Simulation summary

1. ordered PdTe0.5Se0.5S (Pc, No. 7), uniaxially strained by +3.6% along [001]: LAK calculated bandgap energy 0.81 eV
2. CrPt2CoO4 (P-1, No. 2), biaxial ε_∥ = +1.6%, (010) plane: PET-OMat-S (machine-learned potential) cell volume per atom 11.3 Å3/atom
3. CeTe3, sheet, +1% biaxial strain in its plane: DFT-LDA (remark: doubtful) net magnetization 0.17 μ_B/atom
4. ZrVSiGe (Pmm2, No. 25): DFT (PBE) cell volume per atom 16.6 Å3/atom
5. FeSb2 (iron diantimonide) (Pnnm, No. 58): PET-OMat-S (machine-learned potential) ΔH_f -0.03 eV/atom; vs experiment: formation enthalpy = -15.1 kJ/mol (298 K)
6. MnP-type NiSi (Pnma), -1% biaxial strain in the (001) plane: rSCAN DOS near E_F (about ±0.2 eV) 0.281 states/eV per atom
7. YSc4InN6 (C2, No. 5): DFT (PBE) (remark: without LO-TO splitting) ω_max(Γ) 599 cm^-1
8. HfZr2TiO8 (Cm), +1.5% uniaxial strain along [100]: DFT (PBE) a-axis length 11.37 Å, b 3.958 Å, cell parameter along the c axis 7.890 Å, density ρ 5.389 g/cm^3, mean distance to the closest neighbouring atom 2.017 Å, shortest center-to-vertex distance in the O coordination polyhedron 1.923 Å
9. VFeNiSi (I-4m2, No. 119), at p = 8 GPa: DFT (PBE) cell volume per atom 11.1 Å3/atom
10. β′-CdAg: SCAN DOS near E_F (about ±0.2 eV) 0.239 states/eV per atom, average Fermi velocity 16.18 10⁵ m/s
11. Ni2ReSn (Fm-3m, No. 225): DFT (PBE) (remark: without LO-TO splitting) ω_max(Γ) 185 cm^-1
12. ordered SnS0.5Se0.5 (R-3m, No. 166), biaxial ε_∥ = -0.5%, (11-20) plane: DFT (PBEsol) minimum optical phonon frequency ω_min at the Γ point (imaginary modes negative) 33.85 cm^-1
13. zinc-blende indium phosphide, +2.4% biaxial strain in (001), no Poisson relaxation: DFT (r2SCAN) hole effective mass (harmonic mean over directions) 0.135 m₀; vs experiment: unstrained InP (F-43m): hole mass = 0.6 m_e (298 K, density-of-states)
14. Bi2AlFeO6 (R3, No. 146), uniaxially strained by -1.5% along [0001]: HSEsol (remark: not the ground state) maximum site-projected spin moment 4.184 μB
15. bismuth-I, biaxial ε_∥ = -0.5%, (0001) plane: vdW-DF minimum optical phonon frequency ω_min at the Γ point (imaginary modes negative) 91.82 cm^-1
16. ordered ZrTa0.5Nb0.5S2Se2, isolated sheet: rSCAN calculated bandgap energy 0.00 eV
17. ordered GaSb0.5P0.5As (I-4m2, No. 119), same cell size and shape as Ga2AlPAs2: WC DOS near E_F (about ±0.2 eV) 0.436 states/eV per atom
18. Sr3MgNb2O9 (strontium magnesium niobate) (P-3m1, No. 164): DFT (r2SCAN) m_e* 0.71 m₀
19. ordered Cs0.5Li0.5AgCl3 (I-4m2, No. 119), at p = 1.5 GPa: r2SCAN+rVV10 DOS near E_F (about ±0.2 eV) 0.203 states/eV per atom
20. CuSbTe2 (copper antimony ditelluride) (P-4m2, No. 115): DFT (PBEsol) density ρ 5.714 g/cm^3, mean distance to the closest neighbouring atom 2.657 Å, a-axis length 4.434 Å, cell parameter along the c axis 6.511 Å, mean bond length between the Sb site and its 4 nearest neighbours 2.987 Å
21. AlB2N3 (C2/m, No. 12): r2SCAN+rVV10 a-axis length 13.57 Å, b 2.652 Å, cell parameter along the c axis 8.355 Å, density ρ 2.433 g/cm^3, mean distance to the closest neighbouring atom 1.493 Å, angle between the a and c axes of the conventional cell 124.7 °
22. HfSiC2 (P6_3mc, No. 186), biaxial ε_∥ = +1%, (0001) plane: HSE06@PBE calculated bandgap energy 1.92 eV
23. NbP (niobium phosphide) (Pnma, No. 62), biaxial ε_∥ = +2.4%, (100) plane: DFT (PBEsol) DOS near E_F (about ±0.2 eV) 0.405 states/eV per atom, strain-induced change in total energy 15.73 meV per atom, mean in-plane normal stress in the tension-positive convention 6.840 GPa
24. SrI2 (strontium iodide) (Fm-3m, No. 225): DFT (r2SCAN) cell volume per atom 43.4 Å3/atom; vs experiment: SrI2 (Pbca): volume = 41.45 Å³/atom (diffraction)